compound; symmetry; case; theory; remark; result; measured
GaAl3N4; #160; constrained to the InAl3N4 lattice; GGA-PBEsol; -; "lowest optical-branch frequency at the BZ center (negative for an imaginary mode) 125.5 cm^-1; direction-averaged optical dielectric constant 5.180; direction-averaged n(0) 2.276; birefringence (ne − no) 0.008"; -
V4ZnC2S; #187; -; GGA-PBEsol; -; resistivity ρ at 300 K 40 μΩ·cm; -
CaAl2Te4; P4/nbm; -0.5% biaxial strain in the (001) plane; SevenNet-l3i5 (machine-learned potential); -; "energy difference ΔE with respect to the unstrained lattice 0.247 meV per atom; average of the two in-plane principal stresses (tension taken as positive) -0.246 GPa"; -
Sr3PbSe4; #47; -; r²SCAN; -; formation energy per atom -2.0 eV/atom; -
ScGe; #63; applied [001]–[100] shear of +3%; GGA-PBEsol; without LO-TO splitting; ω_max(Γ) 282 cm^-1; -
NbAgCo4; #216; -; PET-OMat-S (machine-learned potential); without LO-TO splitting; ω_max(Γ) 340 cm^-1; -
K2PtSe2; #71; constrained to the K2PtS2 lattice; GGA-PBEsol; -; "lowest optical-branch frequency at the BZ center (negative for an imaginary mode) 57.94 cm^-1; direction-averaged optical dielectric constant 6.589; direction-averaged n(0) 2.567"; -
CsTlTiCl5Br; Imm2; -; SevenNet-0 (machine-learned potential); -; volume per atom 33 Å³ per atom; -
VZn; #11; -; DFT-LDA; -; DOS within ~0.2 eV of EF 0.914 states/eV per atom; -
Ni3Sn; Pm-3m; on the lattice of Ni3Ga; PET-OMat-S (machine-learned potential); without LO-TO splitting; ω_max(Γ) 325 cm^-1; -
Nb2TaV3; R-3m; -; r²SCAN; -; "calculated density 8.979 g/cm3; mean distance to the closest neighbouring atom 2.702 Å; lattice parameter a 5.092 Å; unit-cell edge length c 12.84 Å; V–neighbour distance averaged over the 6 closest atoms 2.563 Å; Ta–neighbour distance averaged over the 6 closest atoms 2.596 Å"; -
PbMg4SeTe4; #139; P = 6 GPa; DFT-LDA; -; volume per atom 24 Å³ per atom; -
Nb5Pd; #65; under biaxial strain of -2% in the (010) plane; r²SCAN; -; lowest optical-branch frequency at the BZ center (negative for an imaginary mode) 114.0 cm^-1; -
V5Ru; #65; under biaxial strain of -0.75% in the (100) plane; DFT-LDA; -; DOS within ~0.2 eV of EF 0.937 states/eV per atom; -
Heusler FeCo2In; Fm-3m; -; r²SCAN+rVV10; -; volume per atom 13 Å³ per atom; volume = 11.67 Å³/atom (diffraction)
Rb2SrCdCl6; Fm-3m; on the lattice of Cs2SrCdCl6; LC-ωPBE; -; calculated band gap 11.0 eV; -
HgZn3SeTe3; Pmm2; +1.12% shear strain between [100] and [010]; HSE; -; calculated band gap 1.2 eV; -
TaPdIn; #63; -; GGA-PBEsol; -; "lowest optical-branch frequency at the BZ center (negative for an imaginary mode) 96.06 cm^-1; λep 0.310; electron mean free path λ (300 K) 6.445 nm"; -
CsLi2F3; #139; -; PET-MAD-S 1.6 (machine-learned potential); -; volume per atom 13 Å³ per atom; -
HgZn2Te3; #44; -; PET-OMAD-S+D3(BJ) (machine-learned potential); -; B0 51 GPa; -
V2Tl; I4/mmm; on the lattice of Nb2Tl; HSE; -; calculated band gap 0.0 eV; -
Cd3STe2; #8; -; HISS; -; calculated band gap 1.3 eV; -
MgSnSe2; #166; -; GGA-PBEsol; -; "calculated density 5.293 g/cm3; mean distance to the closest neighbouring atom 2.820 Å; lattice parameter a 4.048 Å; unit-cell edge length c 19.97 Å; average Mg-site bond length (6 nearest neighbors) 2.767 Å"; -
NbMoRhAl; #99; -; GGA-PBEsol; -; "DOS within ~0.2 eV of EF 0.835 states/eV per atom; mean Fermi velocity ⟨vF⟩ 2.961 10⁵ m/s; free-carrier plasma energy averaged over all directions 4.194 eV; in-plane Drude plasma frequency 4.568 eV; intraband plasma energy for polarisation parallel to the c axis 3.322 eV; product of resistivity and electron mean free path, averaged over directions 10.13 10⁻¹⁶ Ω m²"; -
HP-clinoenstatite MgSiO3; -; under biaxial strain of -0.75% in the (001) plane; SCAN0; -; calculated band gap 7.8 eV; unstrained MgSiO3 (enstatite, Pbca): band gap = 8.8 eV (300 K, normal-incidence specular reflectance)
Na2BaSrSb2; #115; constrained to the Na2BaSrAs2 lattice; HSE; -; calculated band gap 1.8 eV; -
La2Ag3NiAl2; #156; constrained to the La2Pd3NiAl2 lattice; GGA-PBEsol; -; "phonon-limited basal-plane resistivity at 300 K 33.68 μΩ·cm; c-axis ρe-ph at 300 K 143.9 μΩ·cm; λep 0.742; electron mean free path λ (300 K) 3.538 nm"; -
Be4CdTe5; #119; -; HSE; -; volume per atom 25 Å³ per atom; -
In5SnSb3Te; #1; uniaxial strain ε = -1.2% along [010]; r²SCAN; -; "maximum distance from Sb to its first-shell neighbors 2.849 Å; average lateral strain 0.345 %"; -
MgSnN2; #122; -; r²SCAN; without LO-TO splitting; ω_max(Γ) 655 cm^-1; -
Ga3P2As; #21; -; PET-OMAD-S (machine-learned potential); -; formation energy per atom -0.4 eV/atom; -
WFe5; P-62m; on the lattice of WNi5; GGA-PBEsol; -; "mean distance to the closest neighbouring atom 2.454 Å; average Fe-site bond length (12 nearest neighbors) 2.502 Å"; -